{"compound": "orthorhombic germanium selenide", "system": "atomically thin sheet, 2 ML", "method": "HSE06@PBE", "IP [eV]": 4.76, "lab value": "GeSe (orthorhombic layered, Pnma): ionisation energy 5.48 eV (XPS)"}
{"compound": "(110) tetragonal YSc2N3 surface", "space_group": "I4/mmm", "system": "6.9 Å thick film", "method": "RPBE", "IP [eV]": 2.69}
{"compound": "(11-20) rhombohedral KO3Br surface", "space_group": "R3m", "system": "9.1 Å thick film", "method": "HSE06@PBE", "IP [eV]": 7.62}
{"compound": "GaAlNAs", "space_group": "P3m1", "system": "(11-20) surface, 7.0 Å film", "method": "DFT (PBEsol)", "IP [eV]": 4.91}
{"compound": "(110) 3C-silicon carbide surface", "system": "H-terminated 20.0 Å slab", "method": "DFT (PBE)", "IP [eV]": 5.07}
{"compound": "(010) monoclinic In2AlP3 surface", "space_group": "Cc", "system": "12.2 Å thick film", "method": "DFT (PBEsol)", "IP [eV]": 5.40}
{"compound": "(010) o-hafnium oxide surface", "space_group": "Pca21", "system": "10.1 Å thick film", "method": "DFT (PBE)", "IP [eV]": 7.06}
{"compound": "InGa5Se3S3", "system": "atomically thin sheet", "method": "PBEsol+D3(BJ)", "remark": "doubtful", "IP [eV]": 5.95}
{"compound": "orthorhombic titanium dioxide (TiO2)", "space_group": "Pnma", "system": "(001) surface, 4.5 Å thick film", "method": "SCAN", "IP [eV]": 6.69, "lab value": "TiO2 (P42/mnm): ionisation energy 7.36 eV (single crystal, (001) face, photoelectron spectroscopy)"}
{"compound": "(010) monoclinic ordered AlP0.75As0.25 surface", "space_group": "Cm", "system": "7.8 Å thick film", "method": "PBE+D3(BJ)", "IP [eV]": 5.48}
{"compound": "(100) orthorhombic ordered Si0.5Ge0.25Sn0.25 surface", "space_group": "Pmma", "system": "H-terminated 4.0 Å slab", "method": "DFT (PBE)", "IP [eV]": 4.70}
{"compound": "ZnSiAsSb", "system": "(11-20) surface slab, ~8 Å thick, indexed on the ordered crystal's axes, outermost As replaced by Bi", "method": "PW91", "IP [eV]": 4.43}
{"compound": "(010) orthorhombic SnSi2 surface", "space_group": "Imm2", "system": "H-terminated 18.6 Å slab", "method": "DFT (PBEsol)", "IP [eV]": 4.40}
{"compound": "thallium iodide (TlI)", "system": "(110) surface slab, roughly 15 Å in thickness, outermost Tl sites occupied by In", "method": "HSE06@PBE", "IP [eV]": 5.34}
{"compound": "monoclinic ordered WS1.5Se0.5", "space_group": "Cm", "system": "atomically thin sheet, layer count 1", "method": "HSE06@PBE", "remark": "doubtful", "IP [eV]": 5.48}
{"compound": "tungsten diselenide (WSe2)", "system": "atomically thin sheet", "method": "DFT (PBEsol)", "IP [eV]": 5.14}
{"compound": "LiAgCl2", "space_group": "R3m", "system": "(11-20) surface, 6.0 Å film", "method": "DFT (PBEsol)", "IP [eV]": 6.42}
{"compound": "zinc-blende CdSe", "space_group": "F-43m", "system": "(110) surface, 8.6 Å film", "method": "DFT (PBEsol)", "IP [eV]": 5.70, "lab value": "CdSe (wurtzite, P63mc): ionisation energy 6.62 eV ((110) face, photothreshold)"}
{"compound": "cubic zinc telluride (ZnTe)", "space_group": "F-43m", "system": "(110) surface, 4.3 Å thick film", "method": "DFT (PBEsol)", "IP [eV]": 5.35, "lab value": "ionisation energy 5.76 eV ((110) face)"}
{"compound": "Hg2P3Cl", "space_group": "C2/c", "system": "(001) surface, 7.5 Å film", "method": "PBE+D3", "IP [eV]": 5.27}
{"compound": "rhombohedral thallium(I) oxide (Tl2O)", "space_group": "R-3m", "system": "atomically thin sheet, layer count 1", "method": "r2SCAN+rVV10", "IP [eV]": 5.05}
{"compound": "bismuth selenide (Bi2Se3)", "system": "atomically thin sheet, in-plane strain εxx = εyy = +1%", "method": "HSE06 hybrid DFT", "IP [eV]": 6.49}